Computed values

At the hybrid DFT (HSE06) level, Cl8Hg2K2Pd (C2/m, monoclinic) (-1.5% biaxial strain parallel to (100)) shows a volume of 29 Å³ per atom.
According to DFT-PBEsol, CuO4RbW (I-4, tetragonal) (+1.5% biaxial strain parallel to (001)) has a volume of 19 Å³ per atom.
At the DFT (r2SCAN) level, Ga2Hf6Ni (P-62m, hexagonal) shows a volume of 19 Å³ per atom.
At the HSE03 level, CrPt5 (Pm, monoclinic) (ε_[010] = +2.4%, uniaxial) shows a volume of 15 Å³ per atom.
According to r²SCAN+D3(BJ)+SOC, C5H5Cl3Ti (P21/m) (at 1.5 GPa) has a volume of 13 Å³ per atom. As measured, C5H5Cl3Ti (P21/m) at ambient pressure has a volume of 14.71 Å³/atom (296 K, diffraction).
At the DFT-PBEsol level, Mg3Nb2O8 (C2/m, monoclinic) shows a volume of 12 Å³ per atom.
According to DFT (r2SCAN), MnNa2Se4Si (P-4, tetragonal) has a volume of 26 Å³ per atom.
At the DFT-PBEsol level, AlLu4NO8Si (P21/c, monoclinic) shows a volume of 13 Å³ per atom.